DFT results

Within PET-OMat-S (machine-learned potential), TaRh5 intermetallic (Cmmm) is found to have a heat of formation of -0.4 eV atom⁻¹. RbK4CuSb2 (rubidium potassium copper antimonide) (R-3m) was studied in PBEsol+D3, where its volume equals 34 Å³ per atom. Within PET-OMat-S (machine-learned potential), VCr2 intermetallic (P2_1/m) is found to have a heat of formation of 0.0 eV atom⁻¹. FePbGe (iron lead germanide) (P4_2/mcm) was studied in DFT-r2SCAN, where its heat of formation equals 0.3 eV atom⁻¹. Within DFT-r2SCAN, Ta2Ni5Pd5 (Pmmm) (-1% uniaxial strain along [010]) is found to have a lattice constant a of 3.733 Å, a lattice constant b of 3.810 Å, a unit-cell edge length c of 11.35 Å, a density of 12.22 g/cm3, an avg. NN distance r_NN of 2.628 Å and a shortest Ta–X distance (X in the first shell) of 2.560 Å. ordered W0.5Mo0.5Co (P4/mmm) was studied in DFT-PBEsol, where its lowest zone-center optical phonon frequency (negative if imaginary) equals 126.4 cm-1. pyrite-type SiO2 (Pa-3) was studied in DFT-PBEsol, where its heat of formation equals -2.5 eV atom⁻¹. In experiments on SiO2 (amorphous, glass), the formation enthalpy is -903.49 kJ/mol. Within DFT-r2SCAN, Y4SnPTe2 (Imma) is found to have a lattice constant a of 8.598 Å, a lattice constant b of 12.18 Å, a unit-cell edge length c of 8.606 Å, a density of 5.607 g/cm3 and an avg. NN distance r_NN of 3.009 Å. Au2Ni2SnBi intermetallic (Cmcm) was studied in PET-OMat-S (machine-learned potential), where its lowest zone-center optical phonon frequency (negative if imaginary) equals -25.76 cm-1. Within SevenNet-l3i5 (machine-learned potential), Sr4CuAuAs2 (P4/mmm) (P4/mmm order with 67% unlike pairs) is found to have an E − E(P4/mmm order, 100% unlike pairs) of 26.81 meV per atom. BaMn2NP (Cmcm) was studied in WC (remark: not the ground state), where its net magnetization equals 0.5 μB per atom. HfZrSiO6 (P3m1) was studied in MACE-MPA-0 (machine-learned potential), where its heat of formation equals -3.0 eV atom⁻¹. Within HSE06+D3, C10H3Br2Cl2IN2 (P1) is found to have a volume of 18 Å³ per atom. When it is measured, the volume is 16.71 Å³/atom (110 K, diffraction). Within MACE-MPA-0 (machine-learned potential), Sr2CaB6O12 (R-3) is found to have a bulk elastic modulus of 57 GPa. Ta3Zr2Fe2 intermetallic (C2/m) (+1.2% biaxial strain in the (001) plane) was studied in DFT-HSE06, where its density of states within about 0.2 eV of the Fermi energy equals 0.599 states/eV per atom, its strain energy equals 4.092 meV per atom and its avg. in-plane stress (+ = tension) equals 2.901 GPa. Within HSEsol, GeTiO3 (P4mm) (at 8 GPa) is found to have a theoretical E_gap of 2.5 eV.